Measurements on unstrained AlH3 (R-3c) find an optical gap of 3.72 eV (powder, UV-vis diffuse reflectance absorption edge). PBE0 gives AlH3 in R-3c (+2% biaxial strain in the (10-10) plane, other dimensions held) a computed smallest valence-to-conduction band gap at the same k-point of 4.167 eV.